At the r2SCAN+D4 level, Sb8Te3 in R-3m shows a magnetic moment per atom of 0.0 Bohr magnetons per atom. According to r2SCAN, Ca2RhCu3 in R-3m has a theoretical density of 6.15 g/cm^3, a formation energy with respect to competing phases of -23 meV atom⁻¹, an atomization energy per atom of 3.81 eV atom⁻¹ and a total DOS at the Fermi energy of 0.32 per eV per atom. According to r2SCAN, silver(II) oxide (AgO) in P4₂/mmc, #131 has a formation energy per atom of -0.2 eV atom⁻¹. When AgO (P21/c) is measured, the formation enthalpy is -3 kcal/mol, or -0.065 eV/atom (298 K). At the r2SCAN level, Co2VGa in Fm-3m shows a formation energy per atom of -0.3 eV atom⁻¹. Experimentally, it has a formation enthalpy of -113 kJ/mol (at 298 K, by direct synthesis calorimetry). At the r2SCAN+U level, K2MnV2O7 in P-421m shows a size of the bipolar splitting of 0.00 eV. According to r2SCAN, oxide argyrodite Li₆O(PO₄)Br (111) (remark: may be polar) has a specific surface energy of 0.9 J/m2. At the r2SCAN level, the (112) surface of Mn12Ge5 in I4/m shows a work function φ of 4.2 eV. According to r2SCAN+rVV10, Cs₃PrSb₂O₆ in P-3m1, #164 (remark: 4f levels left out) has a theoretical E_gap of 3.2 eV. At the r2SCAN level, ZrIrSi (101) in Pnma, #62 shows a work function φ of 3.7 eV. According to r2SCAN, MnGa₂Al₆ in P-62m, #189 has a bulk modulus B of 86 GPa. According to r2SCAN, Ga4GeSb2Se in I-42m has a formation energy per atom of -0.3 eV atom⁻¹. According to HSE06, Cs₂LiSb in Cmcm, #63 has a theoretical smallest valence-to-conduction band separation at the same k-point of 1.57 eV. At the r2SCAN level, CaAlSiO4F in C2/c shows a magnetic moment per atom of 0.0 Bohr magnetons per atom. According to r2SCAN, FeSi-type RuGe has a magnetic moment per atom of 0.0 Bohr magnetons per atom. According to r2SCAN, Zn₄MnSe₅ (510) in Cm, #8 has a specific surface energy of 0.4 J/m2. According to the RPA on the bulk modulus (on r2SCAN's orbitals), zinc-blende boron phosphide has a bulk modulus K calculated within the RPA of 171.2 GPa. In the lab, BP (F-43m) shows a bulk modulus of 174 GPa (diamond-like). At the r2SCAN+rVV10 level, the (2-1-12) surface of BaSiTeO6 in P312 shows an E_vac − E_VBM of 6.4 eV. According to r2SCAN+rVV10, CaZn₂N₂ in P-3m1, #164 has a magnetic moment per atom of 0.0 Bohr magnetons per atom. At the r2SCAN level, AgAlTeSe in Cc, #9 shows a modulus of rigidity of 18 GPa and an elastic modulus of 48 GPa. At the r2SCAN+rVV10 level, KSnS₃ in P-1, #2 shows a magnetic moment per atom of 0.0 Bohr magnetons per atom. At the r2SCAN+U level, Ni₂O(SO₄) in I4₁/amd, #141 shows a maximal altermagnetic spin-splitting energy of 0.54 eV, an avg. altermagnetic splitting ΔE_avg of 0.115 eV and an energy by which the lowest altermagnetic ordering is favored over its best non-AM competitor of 0.6 meV per magnetic atom. At the r2SCAN level, Pt₂HfSi (110) in Pnma, #62 shows a work function φ of 4.8 eV. At the r2SCAN level, CoMnN2 in R3m shows a volume per atom of 10 Å^3/atom. According to PET-MAD, by classical dynamics at 300 K, Ba2Ta2O7 in Cmcm (temperature: 1600) has a coefficient of linear thermal expansion (CLTE) at 300 K from MD simulations using a universal machine-learning potential of 11.8 10⁻⁶/K.